{"formula": "BAl₂N₃", "sg": "#164", "xc": "GGA-PBEsol", "computed smallest direct gap [eV]": 3.988}
{"formula": "In₂GaP₂As", "sg": "#119", "xc": "GGA-PBEsol", "lattice constant a [Å]": 4.090, "lattice constant c [Å]": 17.50, "density [g/cm³]": 4.948, "mean distance to the nearest neighbour [Å]": 2.483}
{"formula": "SrAlGeH", "sg": "#156", "case": "+2% biaxial strain in (0001), no Poisson relaxation", "xc": "SevenNet-0 (machine-learned potential)", "energy relative to the unstrained cell [meV/atom]": 5.199, "mean in-plane stress, positive in tension [GPa]": 1.968}
{"formula": "ordered Si₀.₅Sn₀.₅", "sg": "#187", "case": "+2.25% (0001) biaxial strain", "xc": "r²SCAN", "lattice constant a [Å]": 4.327, "lattice constant c [Å]": 6.950, "density [g/cm³]": 4.325, "mean distance to the nearest neighbour [Å]": 2.510, "shortest distance from Sn to its first shell of neighbours [Å]": 2.643, "longest distance from Sn to its first shell of neighbours [Å]": 2.849}
{"formula": "CdMg₂N₂", "sg": "#164", "xc": "B3LYP", "computed smallest direct gap [eV]": 2.333}
{"formula": "rock-salt scandium monosulfide", "sg": "#225", "case": "+0.8% uniaxial deformation along [001]", "xc": "optB86b-vdW", "resistivity times mean free path, ρλ (in the basal plane) [10⁻¹⁶ Ω m²]": 8.419, "resistivity times mean free path, ρλ (along c) [10⁻¹⁶ Ω m²]": 8.519}
{"formula": "rock-salt potassium fluoride", "xc": "GGA-PBEsol", "highest zone-centre vibration of the computed cell [cm⁻¹]": 202.6}
{"formula": "D022 InPd₃", "xc": "GGA-PBE", "energy of formation [eV per atom]": -0.4}
{"formula": "antifluorite potassium selenide", "xc": "GGA-PBEsol", "remark": "without LO-TO splitting", "top optical phonon [cm⁻¹]": 122}
{"formula": "A15 V3Si", "sg": "Pm-3n", "xc": "MS2", "computed band gap [eV]": 0.0, "experiment": "band gap 0 eV (a metal, no gap)"}
{"formula": "rock-salt titanium nitride", "case": "under uniaxial strain of +2.4% in the [111] direction, other dimensions fixed", "xc": "GGA-PBEsol", "lowest optical phonon at the zone centre (negative if imaginary) [cm⁻¹]": 503.7, "resistivity from phonons at 300 K (in the basal plane) [μΩ cm]": 15.86, "resistivity from phonons at 300 K (along c) [μΩ cm]": 16.77, "electron-phonon coupling constant λ": 0.716, "electrons' mean free path at 300 K [nm]": 3.877, "experiment": "unstrained TiN (Fm-3m): resistivity 22 μΩ cm (298 K); unstrained TiN (face-centred cubic, Fm-3m): resistivity 25 μΩ cm (298 K)"}
{"formula": "wurtzite InSb", "sg": "P63mc", "case": "started as wurtzite", "xc": "PET-OMAD-S (machine-learned potential)", "transverse speed of sound in a polycrystal [km/s]": 1.839, "elastic Debye temperature [K]": 188.0, "experiment": "InSb (F-43m): transverse speed of sound 1.91 km/s (293 K); InSb (zincblende, F-43m): Debye temperature 208 K (from elastic constants, referred to 0 K)"}
{"formula": "zinc germanium nitride", "sg": "#166", "case": "-1.2% (0001) biaxial strain", "xc": "RPBE", "computed band gap [eV]": 0.7, "experiment": "unstrained ZnGeN2 (Pna21): band gap 3.2 eV"}
{"formula": "AgAl", "sg": "P3m1", "xc": "r²SCAN", "volume [Å³ per atom]": 17, "experiment": "AgAl (R-3m): volume 17.18 Å³/atom (diffraction)"}
{"formula": "fluorite-type strontium chloride", "case": "-1% (110) biaxial strain", "xc": "PET-MAD-S 1.6 (machine-learned potential)", "volume [Å³ per atom]": 28, "experiment": "unstrained SrCl2 (Fm-3m): volume 28.23 Å³/atom (diffraction)"}
{"formula": "gold", "sg": "#225", "xc": "LDA", "density of states within about 0.2 eV of the Fermi level [states/eV per atom]": 0.285, "mean Fermi velocity [10⁵ m/s]": 13.33, "Drude plasma energy (mean over directions) [eV]": 8.908, "resistivity times mean free path, ρλ (mean over directions) [10⁻¹⁶ Ω m²]": 8.377, "experiment": "plasma energy 9.02 eV (Drude fit to measurements, epsilon infinity taken as 1)"}